* BaSr2CaSb2O (I4mm): DFT-LDA (remark: doubtful: it includes the strain energy of another functional's geometry) formation energy per atom -1.68 eV per atom
* hexagonal Mg2AgAl (P63/mmc): EAM (force field) wavenumber of the lowest-lying optical phonon at the Brillouin zone centre (negative if imaginary) -70.79 cm^-1
* orthorhombic Sc4P2SbAsO16 (Immm), -2.4% uniaxial strain along [010]: r²SCAN cell parameter a 6.358 Å, b lattice parameter 6.517 Å, unit-cell edge length c 11.77 Å, theoretical density 4.728 g cm⁻³, avg. NN distance r_NN 1.807 Å, smallest first-neighbour distance of antimony 1.891 Å
* orthorhombic Cu5Sn (Cmmm): MACE-MPA-0 (machine-learned potential) formation energy per atom 0.02 eV per atom
* tetragonal CdZnO2 (I-42d): GGA-PBEsol formation energy per atom -1.24 eV per atom
* cubic Sn3ZnS4 (Pm-3m): r²SCAN density of states within about 0.2 eV of the Fermi energy 0.182 states/eV per atom
* rhombohedral HfPd4Al3 (R-3m): SCAN density of states within about 0.2 eV of the Fermi energy 0.440 states/eV per atom
* hexagonal CrMoRu6 (P-6m2), +2% uniaxial strain along [11-20]: MACE-MPA-0 (machine-learned potential) energy relative to the unstrained structure 7.093 meV atom⁻¹, uniaxial normal stress (compression negative) 7.909 GPa
* hexagonal manganese diboride (P6/mmm): WC (remark: not the ground state) density of states within about 0.2 eV of the Fermi energy 0.308 states/eV per atom, mean Fermi velocity ⟨v_F⟩ 5.038 10⁵ m/s, spin polarisation in the vicinity of the Fermi level -1.32 %, largest atomic spin magnetic moment 1.741 μB [measured: ordered moment = 2.6 μB (for Mn, 77 K)]
* triclinic C4H6O2S2 (P-1): SevenNet-0+D3(BJ) (machine-learned potential) (remark: doubtful: it relaxed to a cell whose proportions differ from the given one's by over 8%) volume 10.6 A^3/atom [measured: volume = 10.92 Å³/atom (153 K, diffraction)]
* infinite-layer SrCuO2 (P4/mmm), -3.6% biaxial strain in the (100) plane: LAK density of states within about 0.2 eV of the Fermi energy 0.176 states/eV per atom, mean Fermi velocity ⟨v_F⟩ 6.788 10⁵ m/s
* trigonal Ta2CrGe3C6 (P3m1), on the lattice of Ta2TiGe3C6: MACE-MPA-0 (machine-learned potential) G_Hill 61.87 GPa, modulus of elasticity (Hill average) 162.4 GPa, stiffness matrix element C11 246.9 GPa, stiffness matrix element C12 78.68 GPa, stiffness matrix element C13 102.6 GPa, stiffness matrix element C33 236.0 GPa
* monoclinic MnPt2Pd8 (C2/m), spins alternating (010) planes: GGA-PBEsol net magnetization 0.00 Bohr magnetons per atom
* tetragonal PtFe6Ni7 (P4/mmm), at 4.5 GPa: r²SCAN volume 11.3 A^3/atom
* cubic ScMn2 (Fd-3m): GGA-PBEsol spin polarisation in the vicinity of the Fermi level 19.65 %, G_Hill 47.68 GPa, modulus of elasticity (Hill average) 131.8 GPa, stiffness matrix element C11 236.3 GPa, stiffness matrix element C12 160.3 GPa, stiffness matrix element C44 55.50 GPa
* SnH2F2 (C2/c): r²SCAN+D3(BJ) (remark: doubtful) cell parameter a 8.327 Å, b lattice parameter 4.438 Å, smallest first-neighbour distance of fluorine 2.091 Å, maximum distance from F to its first-shell neighbors 2.091 Å
* LaHfSbO6 (P312), +1% biaxial strain in the (11-20) plane: PBEsol0 strong-absorption onset (α = 10 μm⁻¹) 6.592 eV, 589 nm reflectivity 8.980 %, index of refraction n for 589 nm light 1.856, k at 589 nm 0.000, index of refraction n for 193 nm light 2.345, k at 193 nm 0.066
* CoPtPd2 (I-4m2): EAM (force field) stiffness matrix element C44 99.17 GPa, ν (Hill average) 0.373, polycrystalline P-wave velocity 4.938 km s⁻¹, transverse sound velocity v_t of the polycrystalline aggregate 2.223 km s⁻¹, Debye temperature derived from elastic moduli 310.9 K
* monoclinic InGa2NSb2 (Cm): PET-OMat-S (machine-learned potential) (remark: without LO-TO splitting) maximum zone-center phonon frequency (no LO-TO splitting) 519 cm^-1
* orthorhombic AgMnTiS4 (Imma), +1.5% biaxial strain in the (001) plane: MACE-MPA-0 (machine-learned potential) energy relative to the unstrained structure 1.674 meV atom⁻¹, ⟨σ_∥⟩ (tension positive) 0.881 GPa
* orthorhombic Sn2PbCdS4 (Cmmm): GGA-PBEsol bulk elastic modulus 65 GPa
* Y4AsSb2Se (P2/m): DFT-LDA formation energy per atom -1.55 eV per atom
* ScIn3S6 (R32), R32 order with 50% unlike pairs: r²SCAN E − E(R3 ordering) 2.387 meV atom⁻¹
* rhombohedral KNaSr2Cl6 (R3), -2.4% biaxial strain in the (10-10) plane: r²SCAN electron effective mass 0.45 m₀
* orthorhombic Sn3WN6 (Cmc21): HSE calculated E_g (direct) 1.649 eV
* tetragonal BaLaS2F (P4/nmm), on the lattice of BaLaSe2F: rVV10 calculated E_g (direct) 0.831 eV
* rhombohedral Mg2Hg3Zn2Te7 (R3m), -2.25% biaxial strain in the (10-10) plane: r²SCAN cell parameter a 4.579 Å, unit-cell edge length c 76.26 Å, theoretical density 6.164 g cm⁻³, avg. NN distance r_NN 2.724 Å, smallest first-neighbour distance of zinc 2.636 Å, maximum distance from Zn to its first-shell neighbors 2.747 Å
* In2Ga2ZnCuO8 (Pm), +2% uniaxial strain along [010]: DFT-LDA net magnetization 0.07 Bohr magnetons per atom
* trigonal SrPb2Te3 (P-3m1): PET-OMAD-S (machine-learned potential) wavenumber of the lowest-lying optical phonon at the Brillouin zone centre (negative if imaginary) 46.38 cm^-1
* tetragonal CaAu4In2 (I4/mmm), on the lattice of CaAu4Ag2: r²SCAN calculated band gap E_g 0.00 eV
* tetragonal TbMnSb2 (P4/nmm), +1.2% biaxial strain in the (001) plane: PBEsol+DMFT largest paramagnetic-state d-shell local moment at long times 3.417 μB, maximum equal-time d-shell moment 3.581 μB
* tetragonal Mg2ScHg (I4/mmm): HSE calculated band gap E_g 0.00 eV